formula, symmetry, system, functional, remark, result, observed
NbOF, P2/m, -, HSE, the magnetic order is undecided, net magnetic moment 0.00 μB per atom, -
NaMn2FeO4, Pmn21, -, r²SCAN+U, -, net moment per magnetic atom with spins free to turn 1.67 μB, -
Fr5BiH2, Ibam, -, r²SCAN+rVV10, -, shear modulus 5 GPa; Young's modulus 12 GPa, -
Mn3TeCl10, Pnn2, -, HSE, -, calculated band gap 2.73 eV, -
Fe2PdS4, P2/c, -, r²SCAN+rVV10, -, formation energy -0.42 eV per atom, -
NdY2ZrCr6Mn2Al6C6, Cm, -, r²SCAN, -, formation energy -0.34 eV per atom, -
LaZnO2, P-3m1, -, r²SCAN, -, formation energy -2.56 eV per atom, -
BiVO4, R3m, -, r²SCAN, -, volume 15.4 Å³ per atom, BiVO4 (Pbcn): volume 13.51 Å³/atom (diffraction)
m-LaNbO4, -, -, HSE, -, calculated least direct gap 5.43 eV, "band gap 4.35 eV (monoclinic fergusonite, powder, UV-vis diffuse reflectance)"
Mg2MoO5, Cc, -, r²SCAN, -, volume 11.1 Å³ per atom, -
BiInSe3, P1, no spin, r²SCAN+rVV10, -, density 6.71 g/cm³; cohesive energy 3.20 eV/atom, -
NbSe3 (10-1) surface, P21/m, -, r²SCAN+rVV10, -, surface energy 0.20 J/m², -
B1 LaBi, -, reaction: uptake_N2, the RPA on a reaction (on r²SCAN's orbitals), -, energy given off on taking up N2 by the RPA 0.96 eV per molecule, -
Mn2Ni3Ga, C2/m, -, "r²SCAN+DMFT at 600 K with a fixed double counting, paramagnetic", -, paramagnet's gap by DMFT 0.0 eV; largest instantaneous local moment along one axis by DMFT 3.73 μB; paramagnet's largest lasting local moment along one axis by DMFT 3.58 μB, -
marcasite MnSb2, -, "double counting: fixed, bands: pbesol, kelvin: 600", "PBEsol+DMFT at 600 K with a fixed double counting, paramagnetic", -, paramagnet's gap by DMFT 0.0 eV; paramagnet's largest lasting local moment along one axis by DMFT 2.11 μB; largest instantaneous local moment along one axis by DMFT 2.67 μB, -
Ba2Mn2O5, Ama2, (120) surface, r²SCAN, -, surface energy 0.91 J/m², -
Y2GeAs3, P-3m1, -, r²SCAN, -, energy given off on taking up N2 0.72 eV per molecule; mass that the first step takes up as N2 2.9 %, -
HfSbSiSe6, P-1, -, r²SCAN+rVV10, -, calculated least direct gap 0.82 eV, -
MnCoB (102) surface, Pnma, -, r²SCAN, -, work function 3.93 eV, -
Sc2Si3, Pmmn, ISPIN = 1, r²SCAN+rVV10, -, formation energy -0.66 eV per atom, -
Ba3Ti2S6, I4/mmm, -, HSE, -, largest atomic moment 0.75 μB; magnetisation 0.00 T; lead of parallel spins over the best other order -22 meV per magnetic atom, -
Mn2Nb20O17, I4/mmm, "double counting: following, bands: pbesol, kelvin: 600", "PBEsol+DMFT at 600 K, paramagnetic", -, paramagnet's gap by DMFT 0.0 eV; lasting local moment by DMFT 3.64 μB; instantaneous local moment by DMFT 3.91 μB, -
Sb2Po2S, R-3m, -, r²SCAN+rVV10, -, density 7.41 g/cm³; energy above competing phases 8 meV/atom; cohesive energy 2.83 eV/atom; states at Fermi level 0.00 per eV per atom, -
Pt4CuSb3, C2/m, -, r²SCAN+rVV10, -, calculated band gap 0.00 eV, -
Fe3OsO7, P-1, -, r²SCAN+U, -, density 6.69 g/cm³; energy above competing phases 33 meV/atom, -
Na2CrCl4, P21/c, -, r²SCAN+U, -, density 2.52 g/cm³; energy above competing phases 4 meV/atom, -
Y3CuO5, C2/m, -, r²SCAN, -, density 5.18 g/cm³; energy above competing phases 69 meV/atom; cohesive energy 6.63 eV/atom, -
LaHf4Mo2, Cmmm, -, r²SCAN, -, density 11.39 g/cm³; energy above competing phases 77 meV/atom; cohesive energy 5.80 eV/atom; states at Fermi level 0.97 per eV per atom, -
BaSn2O5, Immm, -, r²SCAN, -, calculated least direct gap 1.28 eV, -
TiMnAuP, Amm2, -, r²SCAN+rVV10, -, formation energy -0.58 eV per atom, -
Fe5Sn, P-3m1, -, r²SCAN, -, density 8.38 g/cm³; energy above competing phases 49 meV/atom; cohesive energy 4.38 eV/atom; states at Fermi level 0.56 per eV per atom, -
Bi2O3, Pnma, ISPIN = 1, r²SCAN, -, formation energy -1.25 eV per atom, "Bi2O3 (monoclinic, P21/c): formation enthalpy -574 kJ/mol (298 K)"